Computed values

| crystal | space group | system | lab value | method | remark | energy of formation [eV per atom] |
|---|---|---|---|---|---|---|
| Zn₂SnGeO₆ | No. 46 | - | - | PBE | - | -1.44 |
| PdNiGe | Pmn21 | - | - | PBE | doubtful: it includes the strain energy of another functional's geometry | -0.34 |
| beta-diniobium carbide | - | - | Nb2C (phase not stated): formation enthalpy -45.4 kcal/mol (298 K) | PET-MAD-S 1.6 (machine-learned potential) | - | -0.60 |
| ZrSnSSe₃ | No. 8 | ultrathin sheet, 1L nanosheet | - | LDA | doubtful: it includes the strain energy of another functional's geometry | -0.83 |
| Cr2MnO4 | Fd-3m | - | - | PBEsol | not the ground state | -1.84 |
| magnesium metasilicate (MgSiO₃) | No. 44 | - | MgSiO3 (I): formation enthalpy -1548.9 kJ/mol (298.15 K, HF solution calorimetry) | PBE | - | -2.58 |
| WCrN2 | R3 | - | - | PBEsol | - | -0.53 |
| strontium subnitride (Sr₂N) | No. 166 | - | - | PBE | doubtful: it includes the strain energy of another functional's geometry | -0.54 |
| WMoSe₄ | No. 59 | ultrathin sheet, 1L nanosheet | - | PBE+D3(BJ) | - | -0.51 |
| In₄Al₂P₃Sb₃ | No. 8 | - | - | PBE | - | -0.16 |
| SnGe₅ | No. 44 | - | - | PBE+D3(BJ) | doubtful: it includes the strain energy of another functional's geometry | 0.03 |
| ZrSnS₂Se₂ | No. 6 | - | - | MACE-MPA-0+D3(BJ) (machine-learned potential) | - | -0.95 |
| In3Ga3As2Sb4 | Cm | - | - | PBE+D3(BJ) | doubtful: it includes the strain energy of another functional's geometry | -0.10 |
| Nb₂MoReS₈ | No. 25 | - | - | r2SCAN+rVV10 | - | -1.02 |
| MgSn₃O₄ | No. 11 | - | - | PBE | doubtful: it includes the strain energy of another functional's geometry | -1.52 |
| InGaAl4As4Sb2 | Cm | - | - | PET-OMat-S+D3(BJ) (machine-learned potential) | - | -0.23 |
| Li4Ag2InBi | R3m | - | - | r2SCAN+SOC | doubtful: it includes the strain energy of another functional's geometry | -0.34 |
| BaSi | Cmcm | - | formation enthalpy -100.2 kJ/mol (powder, Knudsen effusion vapour pressures) | PBE | doubtful: it includes the strain energy of another functional's geometry | -0.43 |
| ferroelectric LiNbO3 | R3c | - | formation enthalpy -1365.2 kJ/mol (hexagonal, 298 K) | SevenNet-l3i5 (machine-learned potential) | - | -2.48 |
| Pb2ZrSnO6 | P4mm | - | - | r2SCAN | doubtful: it includes the strain energy of another functional's geometry | -2.22 |
| Lu3Sc5Te | P-62m | - | - | PBE | - | -0.27 |
| Zn3S2Te | R3 | - | - | PBEsol | - | -0.63 |
| SnSiGe₂O₈ | No. 5 | - | - | PBEsol | - | -1.87 |
| InGaAs₂ | No. 160 | - | - | PBE+D3(BJ) | doubtful: it includes the strain energy of another functional's geometry | -0.23 |